* TaVW2S8 (space group Imm2, No. 44): HSEsol maximum local spin moment 1.445 Bohr magnetons
* NiGeTe2 (space group P4/nmm): SCAN calculated bandgap 0.00 eV
* ReRb3H6 (space group Fm-3m, No. 225): BLYP cell volume per atom 19.0 Å3/atom
* In3AuTi4 (space group P4/mmm, No. 123): SevenNet-l3i5 (machine-learned potential) minimum optical phonon frequency ω_min at the Γ point (imaginary modes negative) 43.48 1/cm
* HfTiNaTe4 (space group Cm, No. 8): SevenNet-0 (machine-learned potential) G_Hill 6.31 GPa, VRH-averaged elastic modulus E 16.97 GPa, νH 0.344, aggregate compressional wave velocity VP 2.151 km/s, transverse sound velocity vt of the polycrystalline aggregate 1.048 km/s, Debye temperature (elastic) 111.1 K
* tellurium tetraiodide (TeI4) (space group I41/amd, No. 141), +1.2% isotropic strain within the (001) plane: HSE06+D3 strain energy 0.154 meV/atom, mean biaxial stress (tension positive) 0.093 GPa
* CeK3As2S8 (space group P21/c, No. 14), cell parameters taken from K3CeP2S8: DFT-r2SCAN maximum local spin moment 0.980 Bohr magnetons
* CdInZr4C2 (space group P-6m2, No. 187): PET-MAD-S 1.6 (machine-learned potential) E_f -0.76 eV atom⁻¹
* ZnCaAsI (space group R-3m, No. 166), applied [1-100]–[0001] shear of +1.8%: rev-vdW-DF2 calculated minimum vertical band gap 0.540 eV
* YInTe2 (space group P4/mmm, No. 123): DFT-PBEsol E_f -0.83 eV atom⁻¹
* BiMnRbCl6 (space group P312, No. 149): TASK (remark: doubtful) hole conductivity effective mass (directional harmonic mean) 5.646 m0
* niobium oxide diiodide (NbOI2) (space group C2/m, No. 12): HSE06+D3 calculated bandgap 1.58 eV; vs experiment: NbOI2 (C2): optical gap = 1.74 eV (nanostructure, 100 nm, optical absorption)
* Sr2AsBr (space group R-3m, No. 166): DFT-r2SCAN hole conductivity effective mass (directional harmonic mean) 0.703 m0, G_Hill 19.15 GPa, VRH-averaged elastic modulus E 47.46 GPa, single-crystal elastic constant C11 63.64 GPa, single-crystal elastic constant C12 18.27 GPa
* AuRh2Lu2YMg3 (space group Amm2, No. 38): PET-OMat-S (machine-learned potential) (remark: without LO-TO splitting) highest-frequency Γ mode without LO–TO splitting 290 1/cm
* Bi5As4Te (space group Immm, No. 71): vdW-DF (remark: doubtful: it includes the strain energy of another functional's geometry) E_f 0.09 eV atom⁻¹
* CrVO4-type PVO4 (space group Cmcm), spins 90° spiral: DFT (LDA) calculated bandgap 0.00 eV